Computed values

## TiC3O8 (C2)
SevenNet-l3i5+D3(BJ) (machine-learned potential) results
shear modulus (VRH average): 49.81 GPa
E_Hill: 120.2 GPa

## rutile-type iridium oxide
PBEsol results
C33: 667.1 GPa
C44: 112.2 GPa

## BiMnSbTe4, freestanding sheet
PBEsol results
unit-cell parameter a: 4.214 Å
⟨dNN⟩: 2.928 Å
distance between the outermost atomic planes: 10.66 Å

## Cs4F12PtRu (P-3m1)
PW91 results
largest atomic spin magnetic moment: 1.476 Bohr magnetons

## IGZO (R3m), (0001) biaxial strain, ε∥ = +1.5%, ε⊥ = 0
PBE+D3(BJ) results
remark: doubtful
hole effective mass (harmonic mean over directions): 0.920 m0

## Al2In3N6Sc (P31m), [11-20] axis strained uniaxially by -2.4%
r²SCAN results
computed E_gap: 1.60 eV

## ordered Rb0.5Na0.5O4Br (R3m)
PBE0@PBE results
computed direct gap Eg,dir: 5.058 eV

## Hf3S3Sb2 (P-62m)
MACE-MPA-0 (machine-learned potential) results
shear modulus (VRH average): 35.54 GPa
E_Hill: 91.70 GPa
C11: 141.9 GPa
C12: 62.43 GPa
C13: 40.34 GPa
C33: 101.1 GPa

## In2P2Sr (P63/mmc), [0001] axis strained uniaxially by +1.5%
MACE-MPA-0 (machine-learned potential) results
V/N: 27.1 Å^3/atom
observed: unstrained In2P2Sr (P63/mmc): volume 25.86 Å³/atom (90 K, diffraction)

## GePdPt3Si3 (Pm)
PBE results
unit-cell parameter a: 5.689 Å
length of lattice vector b: 3.621 Å
unit-cell edge length c: 6.100 Å
calculated density: 11.21 g/cm3
⟨dNN⟩: 2.461 Å
interaxial angle β in the conventional cell: 90.13 deg

## GeSiTiV (Pm), biaxially strained by +0.8% in the (010) plane
PBEsol results
V/N: 14.2 Å^3/atom

## Ge2HfSnO6 (P4/mmm)
r²SCAN results
remark: doubtful: it includes the strain energy of another functional's geometry
enthalpy of formation: -1.73 eV atom⁻¹